First-principles data

Q: What does vdW-DF-cx give for brownmillerite Sr2Co2O5 in No. 46?
A: The cell parameter a is 16.140 angstrom, the b is 5.365 angstrom and the lattice constant c is 5.300 angstrom.
Experimentally, it has a = 15.778, b = 5.574, c = 5.47 Å (diffraction, on the paper's own axes).

Task: estimate the r2SCAN meta-GGA result for Cl5 Hg7 In1 S6 in No. 2.
Answer: cell parameter a 7.495 angstrom, b 10.653 angstrom, lattice constant c 13.912 angstrom, α 109.49 degrees, angle β between lattice vectors a and c 105.68 degrees and γ 93.13 degrees

Q: What does HSE06 hybrid DFT give for Ba1 In2 La2 S7 in No. 55?
A: The calculated energy band gap is 2.30 eV.

Task: estimate the r2SCANh result for KTP-type TlTiO(PO4) (remark: of the electrons alone, at long wavelengths).
Answer: refractive index 2.00 and birefringence 0.0686

Task: estimate the PBE+D3 result for Nb3Au in Pm-3n.
Answer: longitudinal velocity of sound 5.07 km s⁻¹, shear-wave speed 2.48 km s⁻¹ and T_Debye 312 K
In the lab, it shows a Debye temperature of 280 K (A15, calorimetric).

Task: estimate the MS2 result for C14 HfMn2 in P63/mmc.
Answer: magnetic moment per atom 0.19 μ_B/atom

Task: estimate the r2SCAN0 result for B1 Fe1 O4 Pb1 in No. 62.
Answer: calculated energy band gap 4.81 eV

Task: estimate the r2SCAN+D4 result for cubic Laves phase YbAl2.
Answer: ΔEf -0.49 eV per atom

Task: estimate the rVV10 result for cubic SrTiO3 (remark: without LO-TO splitting).
Answer: highest-frequency Γ mode without LO–TO splitting 521 cm^-1
When it is measured, the highest zone-centre phonon is 544 cm⁻¹ (cubic perovskite, single crystal, 300 K, infrared ellipsometry).

Q: What does r2SCAN0 give for delafossite CuGaO2?
A: The average volume per atom is 10.7 Å³ per atom.
Measurements on it find a volume of 11.32 Å³/atom (diffraction).

Q: What does DFT-LDA give for scheelite SrWO4?
A: The calculated smallest direct gap is 4.42 eV.

Q: What does HSE06 hybrid DFT give for Na2 O1 in No. 225?
A: The calculated smallest direct gap is 3.47 eV.

Q: What does PBE0 give for Tl2SeO4 in Pnma (remark: it relaxed far from the starting structure)?
A: The ΔEf is -0.83 eV per atom.
Measurements on it find a formation enthalpy of -635.8 kJ/mol, or -0.9414 eV/atom (298.15 K, solubility measurements).

Q: What does r2SCAN meta-GGA give for rock-salt CaS in Fm-3m?
A: The cohesive energy per atom is 4.98 eV per atom.
Measurements on CaS (Fm-3m) find a cohesive energy of 219.1 kcal/mol (rock salt).

Task: estimate the r2SCAN+D3 result for rutile-type NiF2.
Answer: cell parameter a 4.636 angstrom and lattice constant c 3.057 angstrom
Experimentally, it has a = 4.65, c = 3.084 Å (diffraction).

Task: estimate the r2SCAN meta-GGA result for titanite (CaTiSiO5) in No. 15.
Answer: ΔEf -3.32 eV per atom
Experimentally, CaTiSiO5 (sphene) has a formation enthalpy of -2596.6 kJ/mol, or -3.364 eV/atom (298.15 K).